Calculated properties

SbSiTe3 (R-3) by HSE06+D3 -> volume 29.8 Å³/atom
ε-V4Ag2O11 by r2SCAN -> volume 12.0 Å³/atom [measured: volume 12.13 Å³/atom (diffraction)]
ZnPdCa2 (P2_1/m) by r2SCAN -> volume 24.8 Å³/atom
Al6Fe (Cmcm) by r2SCAN -> volume 14.7 Å³/atom
Sr8Pa3IrF44 (P1) by r2SCAN -> volume 15.7 Å³/atom
Al3Zr5Mg (P6_3/mcm) by r2SCAN -> volume 20.2 Å³/atom
CuIr2 (P-3m1) by r2SCAN -> volume 13.5 Å³/atom
Mg2NCl (R-3m) by HSE06 -> volume 13.9 Å³/atom
Ga2Ca3O6 (Pc) by HSE06 -> volume 14.8 Å³/atom
BeHg3Te4 (I-42m) by HSE06+D3 -> volume 29.8 Å³/atom
Zn2CdMg2Se5 (I-4m2) by r²SCAN+rVV10 -> volume 25.0 Å³/atom
NaAsS2 (R-3) by r²SCAN+rVV10 -> volume 23.7 Å³/atom [measured: NaAsS2 (P21/c): volume 23.00 Å³/atom (diffraction)]
CdCu2SiSe3S (Cm) by HSEsol -> volume 21.1 Å³/atom
BiGe4Te5 (Immm) by r²SCAN+rVV10 -> volume 27.5 Å³/atom
CuBa4 (P-3m1) by vdW-DF3-opt2 -> volume 49.1 Å³/atom
ferberite (WFeO4) by HSE06 -> volume 11.2 Å³/atom [measured: volume 11.66 Å³/atom (diffraction)]
Ag3CsTe2 (C2/m) by r²SCAN+rVV10 -> volume 29.4 Å³/atom
Mn2ThSi2 (I4/mmm) by r2SCAN -> volume 17.7 Å³/atom [measured: volume 16.70 Å³/atom (diffraction)]
Si2Te3 (P-31m) by r²SCAN+rVV10 -> volume 28.3 Å³/atom
lead-tin yellow type I (SnPb2O4) (P4_2/mbc) by HSE06 -> volume 17.7 Å³/atom
Fe7Zr2 (C2/m) by r2SCAN -> volume 14.0 Å³/atom
ZnTi3N (Cmcm) by r2SCAN -> volume 13.5 Å³/atom
Pt3Ge2 (Pnma) by r2SCAN -> volume 16.1 Å³/atom [measured: volume 15.83 Å³/atom (diffraction)]
NdAu2Al3 (P6/mmm) by r2SCAN -> volume 19.1 Å³/atom